PtAg<sub>2</sub> (P-3m1)
functional: DFT (PBEsol)
volume: 16 Å³/atom

TiAl (P-3m1)
functional: DFT-LDA
volume: 16 Å³/atom

Ag<sub>2</sub>S (Pn-3m)
functional: r2SCAN meta-GGA
remark: doubtful
volume: 26 Å³/atom
expt.: Ag2S (P21/c): volume 17.97 Å³/atom (diffraction)

BaPb3Se4 (Pm-3m)
functional: DFT (PBE)
electron effective mass: 0.14 m_e

Nb (Im-3m)
functional: DFT (PBEsol)
density: 8.838 g/cm³
mean distance to the nearest neighbour: 2.830 Å
lattice constant a: 3.268 Å
mean distance from the Nb site to its 8 nearest neighbours: 2.830 Å
expt.: density 8.57 g/cm³ (bc cubic, 293 K), a = 3.301 Å (bcc, 293 K, hydrogen-free)

KTlO<sub>2</sub> (R-3m)
functional: PET-OMAD-S (machine-learned potential)
elastic constant C44: 30.81 GPa
Poisson's ratio (Hill average): 0.313
longitudinal speed of sound in a polycrystal: 4.079 km/s
transverse speed of sound in a polycrystal: 2.129 km/s
elastic Debye temperature: 284.0 K

VNbCP (R3m)
functional: DFT (PBEsol)
remark: without LO-TO splitting
highest zone-center phonon: 646 cm-1

delafossite CuGaO<sub>2</sub> (R-3m), (0001) biaxial strain, ε = +1%
functional: HSE06 hybrid DFT
theoretical smallest direct gap: 3.755 eV
expt.: unstrained CuGaO2 (Pna21): band gap 1.47 eV (powder, diffuse reflectance absorption edge)

TiHfCO (P4/mmm)
functional: r2SCAN meta-GGA
resistivity at 300 K: 24 μΩ cm

cubic Rb<sub>2</sub>TeBr<sub>6</sub>
functional: r2SCAN+rVV10
volume: 34 Å³/atom

Ag (Fm-3m), (001) plane strained biaxially by +1.5%, remaining dimensions unchanged
functional: DFT-LDA
theoretical band gap: 0.0 eV
expt.: unstrained Ag (Fm-3m): band gap 0 eV (a metal, no gap)

BeZn<sub>3</sub>Se<sub>4</sub> (P-43m)
functional: DFT-LDA
transverse speed of sound in a polycrystal: 2.542 km/s
elastic Debye temperature: 309.7 K